Computed values

P$_2$Se$_5$ (P2$_1$/c) / PBE+D3 / V/N: 24.9 Å^3/atom; vs measured: volume 26.97 Å³/atom (295 K, diffraction)
pyrite-type PtSb$_2$ (Pa$\bar{3}$) / LDA / V/N: 22.1 Å^3/atom; vs measured: volume 22.28 Å³/atom (diffraction)
Ba2 Co1 O6 W1 (Fm-3m, No. 225) / LDA / V/N: 12.5 Å^3/atom; vs measured: volume 13.33 Å³/atom (diffraction)
AlB2-type ScB$_2$ (P6/mmm) / BLYP / V/N: 10.3 Å^3/atom; vs measured: volume 10.08 Å³/atom (diffraction)
ErSi (Cmcm) / optB86b-vdW / V/N: 20.7 Å^3/atom; vs measured: volume 20.49 Å³/atom (diffraction)
V4O7 (P-1) / PBE / V/N: 10.2 Å^3/atom; vs measured: volume 10.04 Å³/atom (diffraction)
PbCrO$_4$ (P2$_1$/c) / HSEsol / V/N: 14.4 Å^3/atom; vs measured: volume 14.67 Å³/atom (diffraction)
cubic Rb$_2$TeI$_6$ / vdW-DF3-opt2 / V/N: 42.5 Å^3/atom
GdAgGe (P$\bar{6}$2m) / BEEF-vdW / V/N: 22.0 Å^3/atom; vs measured: volume 20.92 Å³/atom (diffraction)
Sr$_3$Cu$_2$Sc$_2$O$_5$S$_2$ (I4/mmm) / optB86b-vdW / V/N: 15.2 Å^3/atom; vs measured: volume 15.42 Å³/atom (diffraction)
orthorhombic CaZrO$_3$ / HSE06 / V/N: 12.8 Å^3/atom; vs measured: volume 12.87 Å³/atom (diffraction)
β-FeSe (P4/nmm) / r²SCAN0 / V/N: 23.3 Å^3/atom; vs measured: volume 19.65 Å³/atom (293 K, diffraction)